Calculated properties

| compound | symmetry | system | method | remark | result | experiment |
|---|---|---|---|---|---|---|
| Zn5S2SeTe2 | Cm | +2% biaxial strain in the (001) plane, other dimensions held | DD-r2SCANH+SOC | - | theoretical minimum direct band gap 2.106 eV | - |
| Mg2STe | R3m | +4.5% biaxial strain in the (0001) plane, other dimensions held | HSE06 | - | theoretical minimum direct band gap 2.316 eV | - |
| BeHg3S2Se2 | Fmm2 | +1% biaxial strain in the (001) plane | HSE06 | - | theoretical minimum direct band gap 1.048 eV; E_strain 0.964 meV per atom; mean in-plane normal stress in the tension-positive convention 0.642 GPa | - |
| ordered Ti0.5Zr0.5O2 | Pmc21 | - | DD-r2SCANH | - | theoretical minimum direct band gap 5.873 eV | Ti0.5Zr0.5O2 (alloy, Pbcn): band gap = 3.65 eV (diffuse reflectance at room temperature) |
| β-MoSi2 | P6222 | +1.8% shear strain between [1-100] and [0001] | r²SCAN | doubtful: the gap is so narrow that the bands may be crossed or inverted | theoretical minimum direct band gap 0.687 eV | - |
| NaYRuH6 | F-43m | - | HSE06 | - | theoretical minimum direct band gap 4.009 eV; Hill-averaged shear modulus G_H 49.63 GPa; modulus of elasticity (Hill average) 120.9 GPa; elastic stiffness constant C11 141.0 GPa; elastic stiffness constant C12 36.81 GPa; elastic stiffness constant C44 48.06 GPa | - |
| AlBP2 | R3m | +2% uniaxial strain along [0001], other dimensions held | r2SCANh | - | theoretical minimum direct band gap 2.442 eV; E_strain 5.662 meV per atom; uniaxial normal stress (compression negative) 5.696 GPa | - |
| SrCdH2O2F2 | Pm | on the lattice of CaCdH2O2F2 | LC-ωPBE | - | theoretical minimum direct band gap 10.82 eV | - |
| ScBiO3 | Cc | -1.5% biaxial strain in the (001) plane | PBE0 | - | theoretical minimum direct band gap 4.878 eV; E_strain 3.274 meV per atom; mean in-plane normal stress in the tension-positive convention -2.568 GPa | - |
| CuBC4N4 | P-43m | -4.5% uniaxial strain along [001], other dimensions held | HSEsol | - | theoretical minimum direct band gap 5.077 eV; E_strain 7.404 meV per atom; uniaxial normal stress (compression negative) -3.410 GPa | - |
| Tl6WO12 | R-3 | - | revPBE0 | - | theoretical minimum direct band gap 2.123 eV | - |
| wurtzite CdSe | P63mc | -0.5% biaxial strain in the (11-20) plane | DD-RSH-CAM | - | theoretical minimum direct band gap 1.718 eV | unstrained CdSe (α, P63mc): band gap = 1.74 eV (298 K) |
| In2Ga2AlN5 | R3m | - | PBE0 | - | theoretical minimum direct band gap 2.261 eV | - |
| ordered Rb0.5K0.5O | C2/c | +2.25% uniaxial strain along [001], other dimensions held | mBJ | - | theoretical minimum direct band gap 5.456 eV | - |
| B2AsSb | P-4m2 | -1.5% uniaxial strain along [001] | HSE06 | - | theoretical minimum direct band gap 1.374 eV | - |
| Ca3ZnO4 | Cmmm | -2.4% uniaxial strain along [001] | LDA | - | theoretical minimum direct band gap 3.245 eV | - |